We ran HSE06@PBE on LaY5O9 [Cm] (-0.8% biaxial strain in the (001) plane) and found that its calculated bandgap energy is 5.61 eV.
When zinc-blende indium monophosphide [F-43m] (-1% uniaxial strain along [110]) is calculated with HSE06 hybrid DFT, the calculated bandgap energy is 1.20 eV. Experiment gives unstrained InP (zinc blende, F-43m) a band gap of 1.34 eV (300 K).
We ran revTPSS on AgCu2Sn [F-43m] and found that its calculated bandgap energy is 0.00 eV.
We ran HSE06@PBE on a 2D sheet of gallium monosulfide (+1.6% uniaxial strain along a shortest lattice vector) and found that its calculated bandgap energy is 3.36 eV.
We ran DFT-LDA on ordered Zr0.5Hf0.25Ti0.25O2 [P1] and found that its calculated bandgap energy is 2.84 eV.
When Zn4SnSiO8 [F-43m] (+1.2% shear strain between [110] and [001]) is calculated with HSEsol, the calculated bandgap energy is 3.15 eV.
We ran PBEsol+D3 on 6H-zinc(II) sulfide [P63mc] and found that its calculated bandgap energy is 2.48 eV. As measured, ZnS (P63mc) has a band gap of 3.84 eV (6H).
We ran BLYP+D3 on rutile germanium oxide [P42/mnm] (at 8 GPa) and found that its calculated bandgap energy is 0.82 eV. Experimentally, GeO2 (rutile, P42/mnm) at ambient pressure has a band gap of 4.68 eV (10 K, optical absorption).
We ran PBE+rVV10L on scandium orthoniobate [Cmmm] (+1.5% uniaxial strain along [100]) and found that its calculated bandgap energy is 1.99 eV. As measured, unstrained ScNbO4 (monoclinic wolframite-type, P2/c) has a band gap of 4.8 eV (powder, UV-vis diffuse reflectance).
We ran DFT (PBEsol) on ordered Zr0.5Ti0.5 [Pm-3m] (at 15 GPa) and found that its calculated bandgap energy is 0.00 eV.
We ran HSE06@PBE on ZrGe2SiO8 [Cmmm] (-1.6% biaxial strain in the (001) plane) and found that its calculated bandgap energy is 4.13 eV.
We ran HSE06 hybrid DFT on KBiHf2O6 [Amm2] and found that its calculated bandgap energy is 5.07 eV.
When ZnSnO2 [I4mm] is calculated with HSE06@PBE, the calculated bandgap energy is 2.05 eV.
We ran HSE06 hybrid DFT on ordered AlSe0.75S0.25 [P3m1] (-1.5% biaxial strain in the (0001) plane) and found that its calculated bandgap energy is 2.05 eV.
We ran PBE0 on ordered In0.25Ga0.25Al0.5N [P-42m] (+1% biaxial strain in the (001) plane, other dimensions held) and found that its calculated bandgap energy is 3.71 eV.
When vacancy-ordered double perovskite cesium hexachlorostannate(IV) is calculated with HSE03, the calculated bandgap energy is 3.71 eV. In the lab, it shows an optical gap of 3.97 eV (cubic vacancy-ordered double perovskite, powder, UV-visible reflectance/absorption).
We ran DFT-LDA on Cu2CdSnO4 [P-3m1] (+1.6% biaxial strain in the (11-20) plane) and found that its calculated bandgap energy is 0.00 eV.
We ran PW91 on ordered Ge0.25Sn0.75O2 [Cmmm] and found that its calculated bandgap energy is 0.59 eV.
When 1T-chromium diselenide (+1.5% biaxial strain in the (0001) plane) is calculated with DFT-LDA, the calculated bandgap energy is 0.00 eV. Measurements on CrSe2 (1H (trigonal prismatic) monolayer, P63/mmc) find a band gap of 0.75 eV (monolayer, film, nanostructure, scanning tunneling spectroscopy).
We ran DFT (PBE) on WTaSe2Te2 [P-6m2] and found that its calculated bandgap energy is 0.00 eV.
When YGaAl4N6 [Cm] is calculated with HSE06@PBE, the calculated bandgap energy is 4.05 eV.
When caesium lead iodide [I4/mcm] is calculated with PBE+D3, the calculated bandgap energy is 1.40 eV.
When a 2D sheet of ordered In0.5Ga0.5S (-1.5% uniaxial strain in its plane, at right angles to a shortest lattice vector) is calculated with PBE+D3(BJ), the calculated bandgap energy is 2.10 eV.
We ran HSE06@PBE on Y2CaSe4 [P3m1] (at 1.5 GPa) and found that its calculated bandgap energy is 1.26 eV.
When ordered Ta1.5Nb0.5CN [P3m1] is calculated with DFT-LDA, the calculated bandgap energy is 0.00 eV.
When Ga3AsP2O12 [C2] (+1.6% biaxial strain in the (100) plane, other dimensions held) is calculated with HSE06@PBE, the calculated bandgap energy is 5.86 eV.
We ran DFT (PBE) on YNi2B2C [I4/mmm] (at 5 GPa) and found that its calculated bandgap energy is 0.00 eV. Experiment gives YNi2B2C (I4/mmm) at ambient pressure a band gap of 0 eV (a metal, no gap).
When vaterite calcium carbonate (Ama2 model) is calculated with DFT (PBE), the calculated bandgap energy is 4.59 eV.
We ran HSE06 hybrid DFT on BaGaGeH [P3m1] (on the lattice of SrGaGeH) and found that its calculated bandgap energy is 0.94 eV.
When ordered GeS0.25Se0.5Te0.25 [Cm] is calculated with PBE0@PBE, the calculated bandgap energy is 1.57 eV.
When Ba3MgNb2O9 [P-3m1] (at 7.5 GPa) is calculated with r2SCAN meta-GGA, the calculated bandgap energy is 3.34 eV.
When anatase HfO2 [I41/amd] (+1% biaxial strain in the (001) plane) is calculated with HSE06@PBE, the calculated bandgap energy is 6.18 eV. Experimentally, unstrained HfO2 (phase not stated) has a band gap of 5.68 eV.